First-principles data

Rh-Cu-Ni-Pd compound Rh2Cu5NiPd4 [I4mm] by GGA-PBEsol -> volume 13 Å³/atom
zirconium telluride ZrTe [P-6m2] by r2SCAN meta-GGA -> volume 24 Å³/atom; vs lab value: volume = 23.63 Å³/atom (diffraction)
lithium niobate-type MgTiO3 by r²SCAN+D3(BJ) -> volume 10 Å³/atom; vs lab value: MgTiO3 (R-3): volume = 10.25 Å³/atom (diffraction)
TiVC [I-4m2] by r2SCAN meta-GGA -> volume 12 Å³/atom
Ti-Nb-Al compound TiNbAl4 [Pm] by GGA-PBEsol -> volume 16 Å³/atom
Pt-Ni compound Pt2Ni [I41/amd] by r2SCAN meta-GGA -> volume 14 Å³/atom
Cs3PSe2S [Cm] by HSE06 hybrid DFT -> volume 39 Å³/atom
Ti-W-Ru-Ni compound TiWRu3Ni3 [P-4m2] by PET-OMat-S (machine-learned potential) -> volume 13 Å³/atom
Hg2ZnTe3 [I-4m2] by r2SCAN meta-GGA -> volume 33 Å³/atom
lanthanum rhodium gallium silicide LaRhGa4Si2 [P4/mmm] by HSE06 hybrid DFT -> volume 18 Å³/atom
MnPt3O8 [R-3m] by r²SCAN+rVV10 (remark: not the ground state) -> volume 11 Å³/atom
Nb2Pd2SiGe [Pmn21] by PET-OMat-S (machine-learned potential) -> volume 16 Å³/atom
Y-Ni-Al compound YNiAl2 [Cmcm] by HSE06 hybrid DFT -> volume 18 Å³/atom
CsRbBr2F2 [Cmcm] by SevenNet-l3i5 (machine-learned potential) -> volume 31 Å³/atom
Ag-Al compound AgAl [P4/mmm] by GGA-PBEsol -> volume 16 Å³/atom; vs lab value: AgAl (R-3m): volume = 17.18 Å³/atom (diffraction)
Zn3Cd3S2SeTe3 [Cm] by r2SCAN meta-GGA -> volume 27 Å³/atom